Formula	Space group	Case	Functional	Remark	Theoretical direct gap Eg,dir [eV]	measured
MgGeO3	No. 12	(100) slab, 12.4 Å thick	DFT-HSE06	-	4.843	bulk MgGeO3 (Pbca): optical gap = 5.68 eV (polycrystal, 295 K, diffuse reflectance)
GeSi2N4	No. 11	(010) slab, 4.4 Å thick	DFT-PBE	-	0.760	-
SnGeO4	No. 65	(010) slab, 13.3 Å thick	HSE06@PBE	-	2.306	-
SnGe2SeTe2	No. 8	(010) slab, 4.2 Å thick	PW91	-	0.625	-
GeBi2Te4	No. 166	-	DFT (LDA)	-	0.417	band gap = 0.2 eV (0 K)
NiLuP	No. 216	(110) slab, 4.1 Å thick	DFT-HSE06	doubtful: the step to a band edge, which was taken from another method's bands, may not hold here	0.689	-
zinc-blende GaAs	No. 216	(110) slab, 12.1 Å thick	HSE06@PBE	-	1.631	bulk GaAs (cubic, F-43m): band gap = 1.4 eV (298 K)
SnGeBi4Te8	No. 12	-	r²SCAN+rVV10	-	0.755	-
GaS	No. 186	-	DFT (LDA)	-	1.568	GaS (P63/mmc): smallest direct gap = 2.79 eV (powder, diffuse reflectance)
Sn2Ge2SeTe3	No. 6	two-dimensional crystal, 1 ML	rev-vdW-DF2	-	0.316	-
cubic RbBH4	F-43m	(001) surface, 17.4 Å film	DFT-HSE06	-	6.742	-
AsI3	P-31m	sheet, 2 layers	HSE06+D3(BJ)	-	2.787	-